Computed values

CaN2Zr (R-3m, no. 166), pressure: 8 GPa by TM -> volume 12.7 Å³ per atom
Al4CdSb4Se (R3m, no. 160) by HSE06 -> volume 29.3 Å³ per atom
BiCdF6Rb (P312, no. 149) by PET-MAD-S 1.6 (machine-learned potential) -> volume 20.9 Å³ per atom
HfTiCu (P4/nmm) by MACE-MPA-0 (machine-learned potential) -> volume 17.2 Å³ per atom
CrHf2In (P4/mmm, no. 123), [100] axis strained uniaxially by +2.4% by PBEsol -> volume 18.6 Å³ per atom
Ba2O6YZr (C2/m, no. 12), (001) in-plane biaxial strain of +2.4% by MACE-MPA-0 (machine-learned potential) -> volume 16.9 Å³ per atom
Ba2Y2AgAuSe2Te4 (Amm2) by PBEsol -> volume 28.8 Å³ per atom
FIrS (P3m1, no. 156), pressure: 2 GPa by HSE06+D3 -> volume 15.0 Å³ per atom
MnPt5 (Cmmm, no. 65), (010) in-plane biaxial strain of -2% by PET-OMat-S (machine-learned potential) -> volume 15.1 Å³ per atom
Ag2CdS2Se2Ti (Fmm2, no. 42) by HSE06 -> volume 25.2 Å³ per atom
BaCu3Si (R3m) by HSE12s -> volume 20.1 Å³ per atom
Sr3SSe2 (P-3m1), +0.5% uniaxial strain along [1-100] by LAK -> volume 30.4 Å³ per atom
AgCuFr2Te4Ti (C222, no. 21) by mBEEF -> volume 36.3 Å³ per atom
Zr2ZnIn (Pmmm) by LDA -> volume 19.0 Å³ per atom
ilmenite magnesium titanate by MS0 -> volume 10.3 Å³ per atom [expt.: volume 10.25 Å³/atom (diffraction)]
CSi3 (P-6m2, no. 187) by PET-MAD-S 1.6 (machine-learned potential) -> volume 14.6 Å³ per atom
BiO3Sc (Cc, no. 9) by PET-OMAD-S (machine-learned potential) -> volume 13.4 Å³ per atom [expt.: BiO3Sc (C2): volume 13.73 Å³/atom (diffraction)]
Cd4Hg2S3Se2Te (C2, no. 5) by SevenNet-0+D3(BJ) (machine-learned potential) -> volume 28.1 Å³ per atom
GaIn2N3 (P-3m1, no. 164), [0001] axis strained uniaxially by -0.75% by PBEsol -> volume 11.5 Å³ per atom
AlNi2In (P63/mmc) by SevenNet-0 (machine-learned potential) -> volume 14.6 Å³ per atom
NTaTe (R-3m, no. 166) by r²SCAN+D3(BJ) -> volume 18.6 Å³ per atom
1T-zirconium ditelluride (P-3m1, no. 164), [1-100] axis strained uniaxially by +3% by LDA -> volume 28.7 Å³ per atom
C6CrMoSi4 (P3m1, no. 156) by PET-OMat-S (machine-learned potential) -> volume 11.0 Å³ per atom
AsGaIn2N2 (P3m1, no. 156) by SCAN -> volume 17.7 Å³ per atom